Formula & Symmetry & Method & Isotropic shear modulus [GPa] & Isotropic Young's modulus [GPa] & Isotropic Poisson's ratio & Elastic constant C11 [GPa] & Elastic constant C12 [GPa] & Elastic constant C13 [GPa] & lab value \\
\hline
zircon-type lutetium phosphate & No. 141 & RPBE & 61.4 & 158 & 0.286 & 214 & 24.1 & 88.7 & shear modulus = 73.3 GPa (Hill average of elastic constants measured by Brillouin scattering), Young's modulus = 192.1 GPa (Hill average of elastic constants measured by Brillouin scattering), Poisson's ratio = 0.31 (Hill average of elastic constants measured by Brillouin scattering), C11 = 320 GPa (Brillouin scattering), C12 = 36 GPa (Brillouin scattering), C13 = 115 GPa (Brillouin scattering) \\